Simulation summary

| Formula | Symmetry | System | Theory | Remark | Cell volume per atom [Å3/atom] | measured |
|---|---|---|---|---|---|---|
| α-Cu2BaSe2 | - | - | r2SCAN | - | 21.7 | volume 21.75 Å³/atom (diffraction) |
| In4AuPd | P4/mmm | - | HSE12s+SOC | - | 22.6 | - |
| In3GaAs3P | P4/mmm | +1.2% biaxial strain in the (001) plane | PBEsol | - | 21.5 | - |
| H2Mn2O3 | P-3m1 | - | rev-vdW-DF2 | not the ground state | 9.7 | - |
| CuAg7 | C2/m | - | EAM (force field) | - | 16.6 | - |
| BiTaNa2S6 | R-3 | - | r2SCAN | - | 23.1 | - |
| CuBaTeO6 | P-31m | - | r2SCAN | - | 15.4 | - |
| Cs2BaCdAs2 | P-4m2 | - | HSE06 | - | 38.4 | - |
| K3CsS2 | Ibam | - | HSE06 | - | 37.0 | - |
| PbIn3Ru2 | Pmmm | - | PBEsol | - | 21.3 | - |
| LiSe2 | Pa-3 | - | r2SCAN | - | 21.8 | - |
| AgPd2W | P4/mmm | at 16 GPa | HSE06 | - | 14.7 | - |
| SnInAl2Cu2Sc2 | Cmmm | (100) plane strained biaxially by +1.5% | PBEsol | - | 17.7 | - |
| BaPd4O8 | R-3m | - | PBEsol | - | 15.7 | - |
| YNiAlGa | Cmc21 | - | PET-OMat-S (machine-learned potential) | - | 17.6 | - |
| Cu3Ni2Co2 | Imm2 | at 8 GPa | PBEsol | - | 10.4 | - |